Ca2Mn3ReO16 (space group Cm); GAM; mean electron mass: 2.33 electron masses
tetragonal silver mercury bromide (Ag2HgBr4) (space group I-4); DFT (r2SCAN); energy of formation: -0.6 eV per atom
tetragonal strontium palladium indium silicide (SrPd2InSi) (space group P4/nmm), Ca-on-Sr substitution, dopant: Ca, 12.5%; DFT (PBEsol); density of states within about 0.4 eV of the Fermi level: 0.514 states/eV per atom
tetragonal Y-V-Al compound YV2Al4(1 0 1) (space group I4/mmm), 4.1 Å thick; DFT (r2SCAN); work function: 4.6 eV
tetragonal scandium iron silicide (ScFeSi) (space group P4/nmm), (1 0 0) face, 5.8 Å thick; DFT (PBEsol); density of states within about 0.2 eV of the Fermi level: 1.148 states/eV per atom
LaYBiTe (space group R3m), P substituting for Te, 1 in 7; optB88-vdW; density of states within about 0.4 eV of the Fermi level: 0.461 states/eV per atom
rhombohedral palladium gold bismuth antimonide (Pd3AuBi2Sb6) (space group R-3), (0001) face, 11.1 Å thick; DFT (LDA) (remark: doubtful: it includes the strain energy of another functional's geometry); surface energy: 1.0 J/m²
cubic Fe-Ir compound FeIr3 (space group Pm-3m); PBEsol+DMFT; largest lasting moment of a d shell in the paramagnet: 0.782 μB; largest instantaneous moment of a d shell: 2.012 μB
trigonal As2Se3 (space group P-3m1), two-dimensional (2D) nanosheet, layer count 1; evGW0@PBEsol; theoretical smallest direct gap: 1.562 eV [expt.: bulk As2Se3 (phase not stated): smallest direct gap = 2.2 eV (single crystal, optical absorption and photoconduction)]
tetragonal niobium molybdenum germanide (Nb4MoGe3) (space group I4/mcm), (1 0 1) face, 4.5 Å thick; DFT (r2SCAN); density of states within about 0.2 eV of the Fermi level: 0.646 states/eV per atom
CrIrCo2 (space group Cmcm), (110) surface, 8.8 Å film; DFT (PBEsol) (remark: doubtful); work function: 5.1 eV
hexagonal rubidium nickel bromide (RbNiBr3) (space group P6_3/mmc), (11-20) face, 14.5 Å thick; r²SCAN+rVV10 (remark: not the ground state); largest spin moment on one atom: 1.555 μB
tetragonal La-Pd-Ir-Sn compound La2Pd3IrSn4 (space group P-4m2); hybrid DFT (HSE06); density of states within about 0.4 eV of the Fermi level: 0.455 states/eV per atom
Mg7TiH16 (space group Fm-3m); LAK; density of states within about 0.4 eV of the Fermi level: 0.032 states/eV per atom; largest spin moment on one atom: 1.260 μB
monoclinic magnesium scandium selenide (Mg3Sc4Se8) (space group C2/m), Co-on-Mg substitution (site 1 of 2), substituted fraction x = 1/6; DFT (r2SCAN); density of states within about 0.4 eV of the Fermi level: 0.235 states/eV per atom
half-Heusler TiPtGe (space group F-43m), Be substituting for Pt, 1 in 8; TM (remark: doubtful: the moment doesn't fit the electron count, so bands are partly filled on this k-mesh); net spin moment of the cell: 1.474 μB; largest spin moment on one atom: 0.200 μB
Ti2TaZn6 (space group P6/mmm), (10-10) surface, 6.3 Å film; HSEsol (remark: doubtful: it includes the strain energy of another functional's geometry); surface energy: 1.9 J/m²
tetragonal Nb-V-Fe compound NbVFe2 (space group P4/mmm), W-on-vanadium substitution, substituted fraction x = 1/8; DFT (r2SCAN) (remark: doubtful); substitution energy: 0.7 eV
orthorhombic niobium molybdenum silicide (NbMoSi) (space group Pnma), (0 0 1) face, 4.0 Å thick; DFT (r2SCAN); work function: 4.4 eV
calcium manganese gallium germanide (Ca3MnGa3Ge2), thin (10-10)-oriented layer, roughly 12 angstroms thick, using the ordered phase's crystallographic axes, outermost calcium atoms replaced by strontium; hybrid DFT (HSE06); work function: 2.4 eV
rhombohedral lanthanum rhodium selenide (LaRh6Se8) (space group R-3), neutral interstitial C atom, 30-site supercell, all Δμ = 0 relative to the elemental phases; optB88-vdW (remark: doubtful: it includes the strain energy of another functional's geometry); defect formation energy: 2.4 eV
lithium niobite (NbLiO2), Pb-on-Nb substitution, substituted fraction x = 1/8; AM05 (remark: doubtful: the moment doesn't fit the electron count, so bands are partly filled on this k-mesh); net spin moment of the cell: 0.865 μB; largest spin moment on one atom: 0.120 μB
trigonal Cr3Ti3CN5 (space group P3m1), neutral vacancy on the Cr sublattice (site 3 of 3), periodic cell with 48 atoms; DFT (PBEsol) (remark: not the ground state); density of states within about 0.4 eV of the Fermi level: 0.547 states/eV per atom; spin polarisation near the Fermi level: 28.24 %; net spin moment of the cell: 15.51 μB; largest spin moment on one atom: 1.990 μB
orthorhombic tantalum niobium vanadium silicide (Ta3NbV6Si6) (space group Amm2), Pb-on-vanadium substitution (14-fold site), dopant: Pb, 16.7%; optB88-vdW; density of states within about 0.4 eV of the Fermi level: 0.731 states/eV per atom
trigonal scandium indium gallium nitride (ScIn4GaN6) (space group P3), neutral vacancy on the In sublattice (site 1 of 2), periodic cell with 36 atoms; r²SCAN+rVV10; net spin moment of the cell: 3 μB; largest spin moment on one atom: 0.707 μB
rhombohedral tantalum niobium carbide (Ta2Nb2C3) (space group R-3m), (11-20) face, 7.8 Å thick; HISS; density of states within about 0.2 eV of the Fermi level: 0.330 states/eV per atom
scheelite VLuO4; MVS; theoretical widest gap near the Fermi level: 2.948 eV; theoretical gap between filled and empty levels: 2.948 eV [expt.: VLuO4 (I41/amd): band gap = 3.79 eV (normal-incidence reflectance maximum)]
tetragonal Sc4SiS3 (space group I4/mmm); DFT (r2SCAN); lattice constant a: 5.276 Å; lattice constant c: 10.59 Å
PtNi2Cu3Al6 (space group I4mm), In substituting for Al (next to 6 Al, 2 Cu, 4 Ni and 2 Pt), 8.33% In; DFT (PBEsol); lattice constant a: 4.215 Å; lattice constant c: 17.62 Å; mean distance from the doped site to its 14 nearest neighbours: 2.807 Å; change in volume per atom: 2.397 %
Mg3Cd2Zn3O8 (space group Cm), Cl substituting for O (site 4 of 8), 1 in 16; DFT (LDA) (remark: doubtful: it includes the strain energy of another functional's geometry); substitution energy: 2.9 eV
cubic potassium manganese hydride (K2MnH6) (space group Fm-3m), (1 1 0) face, 8.6 Å thick; hybrid DFT (HSE06); electron affinity: 2.2 eV
rhombohedral Sr-Pd-Ga compound SrPdGa2(11-20) (space group R-3m), 4.3 Å thick; PBEsol+DMFT; largest lasting moment of a d shell in the paramagnet: 0.014 μB; largest instantaneous moment of a d shell: 0.631 μB; mass enhancement of the quasiparticles: 1.004